First-principles data

Calculations on SrCdSi [P63/mmc, No. 194] with HSE yield a bulk modulus B of 46 GPa.
With r²SCAN, we obtain for AgGaTe2 [P-4m2] a bulk modulus B of 47 GPa. As measured, AgGaTe2 (I-42d) has a bulk modulus of 41.2 GPa (by x-ray diffraction under pressure, on a powder).
With GGA-PBEsol, we obtain for ordered Zr2NTe0.5Se0.5 [P-6m2, No. 187] a bulk modulus B of 160 GPa.
Calculations on CaAgSI [R-3m, No. 166] with rVV10 yield a bulk modulus B of 30 GPa.
With MACE-MPA-0 (machine-learned potential), we obtain for Au2SnSb [R-3m, No. 166] a bulk modulus B of 64 GPa.
With HSE, we obtain for Zr2TiAg [P4/mmm, No. 123] a bulk modulus B of 105 GPa.
With GGA-PBEsol, we obtain for In2Ga2AlP5 [Imm2] a bulk modulus B of 77 GPa.
With HSE, we obtain for ZrTi2Si2 [P4/mbm, No. 127] a bulk modulus B of 149 GPa.
With GGA-PBEsol, we obtain for V4C3 [Cmmm, No. 65] a bulk modulus B of 261 GPa.
With PET-OMat-S (machine-learned potential), we obtain for Cd2Hg2ZnS5 [Imm2] a bulk modulus B of 54 GPa.
With PET-OMat-S (machine-learned potential), we obtain for PtPdCo3Ni [R3m, No. 160] a bulk modulus B of 177 GPa.
Calculations on W2SnP [P4mm, No. 99] with PET-OMAD-S (machine-learned potential) yield a bulk modulus B of 165 GPa.
With HSE, we obtain for SrCa2TeO6 [R-3, No. 148] a bulk modulus B of 107 GPa.
With GGA-PBEsol, we obtain for CuPt2Si [C2/m, No. 12] a bulk modulus B of 218 GPa.
With GGA-PBEsol, we obtain for LiZrIrPb [F-43m] a bulk modulus B of 141 GPa.
Calculations on ordered Mg0.5Hg0.5S [P-4m2, No. 115] with PET-OMAD-S (machine-learned potential) yield a bulk modulus B of 57 GPa.
With r²SCAN, we obtain for NiCu2Si [I-4m2, No. 119] a bulk modulus B of 191 GPa.
With GGA-PBEsol, we obtain for TiVC2 [P4/mmm] a bulk modulus B of 295 GPa.
With GGA-PBEsol, we obtain for LiAlS2 [I-42d, No. 122] a bulk modulus B of 48 GPa.
With PET-OMAD-S (machine-learned potential), we obtain for Hf2TaMo3 [Cmm2, No. 35] a bulk modulus B of 164 GPa.
With GGA-PBEsol, we obtain for Y6As2PSb3 [C2/m, No. 12] a bulk modulus B of 75 GPa.
With HISS, we obtain for LuGeS [P4/nmm, No. 129] a bulk modulus B of 92 GPa.
Calculations on Zr2CdC [P63/mmc] with GGA-PBEsol yield a bulk modulus B of 113 GPa.
With HSE, we obtain for La2OCl [R-3m, No. 166] a bulk modulus B of 68 GPa.